Calculated properties

We ran PBEsol on Cd₃BeSe₄ (space group No. 121) and found that its Debye temperature Θ_D from the average sound velocity is 223.7 K.
We ran HISS+SOC on ordered In₀.₇₅Al₀.₂₅P (space group No. 156) and found that its computed lowest direct bandgap is 2.357 eV. Measurements on In0.75Al0.25P (alloy, P63mc) find a band gap of 2.05 eV (nanostructure, 300 K, cathodoluminescence).
We ran PBEsol on Ga₂BP₃ (space group No. 36) (-1.5% uniaxial strain along [010]) and found that its energy relative to the unstrained structure is 2.325 meV atom⁻¹ and its σ (uniaxial, tension positive) is -2.966 GPa.
When Si₄C₃Ge (space group No. 215) is calculated with PBEsol (remark: doubtful), the room-temperature resistivity is 39.7 μΩ-cm.
When Hg₄PbS₄Se (space group No. 160) is calculated with PBEsol, the cell volume per atom is 27.5 Å^3/atom.
We ran HSE06 on Cu3Au-type Pt₃Ti and found that its average Fermi velocity is 3.509 10⁵ m/s.
We ran HSE06 on Ti2ZnSi (space group P4/mmm) and found that its bulk modulus K is 125 GPa.
When Al₃GaSc₂P₆ (space group No. 157) is calculated with PBEsol, the static dielectric constant is 12.7.
When ordered Sc₀.₅Al₀.₅N (space group No. 115) (at 2 GPa) is calculated with PBEsol, the computed lowest direct bandgap is 2.847 eV.
We ran DD-PBE0 on 6H-SiC (space group P63mc) (+2.4% biaxial strain in the (0001) plane, other dimensions held) and found that its computed VBM–CBM gap is 2.81 eV. In the lab, unstrained SiC (6H, P63mc) shows a band gap of 3.0 eV (300 K).
When ZrSi4C5 (space group P3m1) is calculated with RS-DDH, the computed VBM–CBM gap is 1.56 eV.
When SnTiZrS₆ (space group No. 156) (+1% uniaxial strain along [11-20]) is calculated with PET-OMAD-S+D3(BJ) (machine-learned potential), the energy relative to the unstrained structure is 0.789 meV atom⁻¹ and the σ (uniaxial, tension positive) is 1.266 GPa.
We ran r2SCAN on Ag₂CuPt (space group No. 99) and found that its mass density is 12.91 g cm⁻³, its average nearest-neighbor distance ⟨d_NN⟩ is 2.677 angstrom, its a is 2.836 angstrom, its unit-cell parameter c is 7.586 angstrom and its ⟨d⟩ from the Cu site to its 12 NNs is 2.706 angstrom.
When ZnAu₂AlBa (space group No. 119) is calculated with optB86b-vdW, the cell volume per atom is 22.8 Å^3/atom.
When RuSn (space group Pm-3m) is calculated with r2SCAN (remark: doubtful: differences from other cells or methods may come from unequal k-meshes, smearings or other settings), the coefficient of linear expansion at 300 K averaged over the three principal axes is 10.13 ×10⁻⁶ K⁻¹ and the Grüneisen parameter at 300 K is 2.408.
We ran LDA on TaPt6Sn (space group P4/mmm) and found that its computed VBM–CBM gap is 0.00 eV.